Calculated properties

* Sn2HfSiO8 (space group C2/m, no. 12): r²SCAN calculated density 7.197 g/cm³, ⟨dNN⟩ 1.902 Å, unit cell dimension a 9.122 Å, lattice parameter b 6.186 Å, c lattice constant 4.678 Å, angle between the a and c axes of the conventional cell 90.51 deg
* Ga3AlAs3N (space group Pmm2): r²SCAN calculated density 5.164 g/cm³, ⟨dNN⟩ 2.212 Å, unit cell dimension a 3.761 Å, lattice parameter b 7.680 Å, c lattice constant 5.288 Å, mean bond length between the As site and its 4 nearest neighbours 2.424 Å
* GeHf3C3Sn (space group Amm2): r²SCAN calculated density 8.550 g/cm³, ⟨dNN⟩ 2.223 Å, unit cell dimension a 3.558 Å, lattice parameter b 7.636 Å, c lattice constant 10.90 Å, average first-shell bond length around the Hf site 2.174 Å
* NiAu3 (space group I4/mmm, no. 139): r²SCAN calculated density 17.08 g/cm³, ⟨dNN⟩ 2.809 Å, unit cell dimension a 4.004 Å, c lattice constant 7.880 Å, min. NN distance for Au 2.809 Å
* Ba2GaSbO6 (space group Fm-3m, no. 225): r²SCAN calculated density 7.123 g/cm³, ⟨dNN⟩ 2.176 Å, unit cell dimension a 8.063 Å, mean bond length between the Ga site and its 6 nearest neighbours 2.027 Å
* ZrHf2S2Se4 (space group C2): r²SCAN+rVV10 calculated density 6.226 g/cm³, ⟨dNN⟩ 2.598 Å, unit cell dimension a 6.447 Å, lattice parameter b 11.17 Å, c lattice constant 6.134 Å, angle between the a and c axes of the conventional cell 90.59 deg
* ZrSnS3Te (space group P3m1, no. 156): r²SCAN+D3(BJ) calculated density 4.763 g/cm³, ⟨dNN⟩ 2.639 Å, unit cell dimension a 3.765 Å, c lattice constant 12.32 Å, mean bond length between the Zr site and its 6 nearest neighbours 2.585 Å
* RuWCN (space group I4_1md, no. 109): r²SCAN calculated density 12.10 g/cm³, ⟨dNN⟩ 2.021 Å, unit cell dimension a 4.151 Å, c lattice constant 9.909 Å, mean bond length between the Ru site and its 6 nearest neighbours 2.287 Å
* YZn2 (space group Imma): PBEsol calculated density 6.364 g/cm³, ⟨dNN⟩ 2.691 Å, unit cell dimension a 4.403 Å, lattice parameter b 7.028 Å, c lattice constant 7.409 Å, mean bond length between the Y site and its 16 nearest neighbours 3.245 Å
* CsY2TlTe4 (space group P-6m2, no. 187): HSE06 calculated density 5.726 g/cm³, ⟨dNN⟩ 3.238 Å, unit cell dimension a 4.480 Å, c lattice constant 17.11 Å, mean bond length between the Te site and its 3 nearest neighbours 3.102 Å
* CsLi2Sb (space group Fm-3m, no. 225): PBEsol calculated density 4.117 g/cm³, ⟨dNN⟩ 3.277 Å, unit cell dimension a 7.567 Å, mean bond length between the Cs site and its 8 nearest neighbours 3.277 Å
* MgHgS2 (space group R-3m, no. 166): r²SCAN calculated density 4.972 g/cm³, ⟨dNN⟩ 2.388 Å, unit cell dimension a 3.943 Å, c lattice constant 21.51 Å, mean bond length between the S site and its 4 nearest neighbours 2.534 Å
* Ca2WSeO8 (space group I-4): r²SCAN calculated density 5.096 g/cm³, ⟨dNN⟩ 1.843 Å, unit cell dimension a 5.171 Å, c lattice constant 11.48 Å, average distance from W to its 4 nearest neighbors 1.797 Å, average distance from Se to its 4 nearest neighbors 1.660 Å
* W2GeSi3 (space group C2, no. 5): r²SCAN calculated density 10.54 g/cm³, ⟨dNN⟩ 2.612 Å, unit cell dimension a 4.600 Å, lattice parameter b 7.962 Å, c lattice constant 5.060 Å, angle between the a and c axes of the conventional cell 116.9 deg
* CaAl2Cu4 (space group I4/mmm, no. 139): r²SCAN calculated density 5.551 g/cm³, ⟨dNN⟩ 2.521 Å, unit cell dimension a 6.350 Å, c lattice constant 5.167 Å, mean bond length between the Al site and its 10 nearest neighbours 2.632 Å
* Ta2WMoP4 (space group Pmm2, no. 25): r²SCAN calculated density 10.52 g/cm³, ⟨dNN⟩ 2.485 Å, unit cell dimension a 3.237 Å, lattice parameter b 3.276 Å, c lattice constant 11.39 Å, mean bond length between the P site and its 6 nearest neighbours 2.493 Å
* In3BP4 (space group P-4m2, no. 115): r²SCAN calculated density 4.568 g/cm³, ⟨dNN⟩ 2.385 Å, unit cell dimension a 3.874 Å, c lattice constant 11.61 Å, mean bond length between the In site and its 4 nearest neighbours 2.509 Å
* LiRh2Sn (space group Fm-3m, no. 225): r²SCAN calculated density 9.495 g/cm³, ⟨dNN⟩ 2.660 Å, unit cell dimension a 6.144 Å, mean bond length between the Sn site and its 8 nearest neighbours 2.660 Å
* Ra2MgSeO6 (space group Fm-3m, no. 225): r²SCAN calculated density 8.059 g/cm³, ⟨dNN⟩ 2.091 Å, unit cell dimension a 8.127 Å, mean bond length between the Mg site and its 6 nearest neighbours 2.216 Å
* Pb2WO5 (space group C2/c, no. 15): PBEsol calculated density 9.546 g/cm³, ⟨dNN⟩ 2.040 Å, unit cell dimension a 11.05 Å, lattice parameter b 5.898 Å, c lattice constant 7.749 Å, angle between the a and c axes of the conventional cell 110.9 deg; vs expt.: a = 14.1, b = 5.858, c = 12.688 Å (single crystal, 297 K, single-crystal X-ray diffraction, on the paper's own axes)
* Cd2SiTe4 (space group I-42m, no. 121): r²SCAN calculated density 5.182 g/cm³, ⟨dNN⟩ 2.616 Å, unit cell dimension a 6.571 Å, c lattice constant 11.33 Å, average first-shell bond length around the Te site 2.525 Å
* TaNb2IrNi2 (space group I4/mmm, no. 139): r²SCAN calculated density 12.71 g/cm³, ⟨dNN⟩ 2.714 Å, unit cell dimension a 3.959 Å, c lattice constant 22.55 Å, average distance from Nb to its 12 nearest neighbors 2.748 Å, average distance from Ta to its 12 nearest neighbors 2.763 Å
* RbAgSc2S4 (space group P-6m2, no. 187): r²SCAN calculated density 3.904 g/cm³, ⟨dNN⟩ 2.714 Å, unit cell dimension a 3.793 Å, c lattice constant 14.05 Å, mean bond length between the Ag site and its 6 nearest neighbours 2.831 Å
* H2As2ZrO6 (space group P-3, no. 147): r²SCAN+D3(BJ) calculated density 3.941 g/cm³, ⟨dNN⟩ 1.647 Å, unit cell dimension a 5.428 Å, average distance from As to its 4 nearest neighbors 1.632 Å
* La4GeP (space group P4/mmm, no. 123): r²SCAN calculated density 5.942 g/cm³, ⟨dNN⟩ 3.089 Å, unit cell dimension a 5.069 Å, c lattice constant 7.170 Å, mean bond length between the La site and its 10 nearest neighbours 3.393 Å
* Li4HfS4 (space group I-42m, no. 121): HSE06 calculated density 2.820 g/cm³, ⟨dNN⟩ 2.429 Å, unit cell dimension a 5.991 Å, c lattice constant 10.97 Å, mean bond length between the Hf site and its 4 nearest neighbours 2.360 Å
* LiTi2IO6 (space group R3, no. 146): HSE06 calculated density 4.859 g/cm³, ⟨dNN⟩ 1.975 Å, unit cell dimension a 5.217 Å, c lattice constant 14.16 Å, mean bond length between the Ti site and its 6 nearest neighbours 2.005 Å
* Rb2Ba2BiSb (space group P-4m2): HSE06 calculated density 4.256 g/cm³, ⟨dNN⟩ 3.658 Å, unit cell dimension a 5.982 Å, c lattice constant 16.93 Å, mean bond length between the Rb site and its 4 nearest neighbours 3.664 Å
* Mg2Hg4Se5Te (space group P3m1, no. 156): r²SCAN calculated density 6.441 g/cm³, ⟨dNN⟩ 2.653 Å, unit cell dimension a 4.373 Å, c lattice constant 21.39 Å, mean bond length between the Hg site and its 4 nearest neighbours 2.699 Å
* Mg2Y3Hf (space group P4/mmm, no. 123): r²SCAN calculated density 4.960 g/cm³, ⟨dNN⟩ 3.333 Å, unit cell dimension a 3.457 Å, c lattice constant 13.83 Å, mean bond length between the Hf site and its 12 nearest neighbours 3.366 Å
* Y5Sc3O4 (space group C2, no. 5): r²SCAN calculated density 4.813 g/cm³, ⟨dNN⟩ 2.290 Å, unit cell dimension a 6.540 Å, lattice parameter b 10.39 Å, c lattice constant 6.539 Å, angle between the a and c axes of the conventional cell 91.80 deg
* Hf2Br5Cl (space group Amm2): r²SCAN+D3(BJ) calculated density 5.470 g/cm³, ⟨dNN⟩ 2.621 Å, unit cell dimension a 6.131 Å, lattice parameter b 11.73 Å, c lattice constant 6.685 Å, average distance from Hf to its 8 nearest neighbors 2.751 Å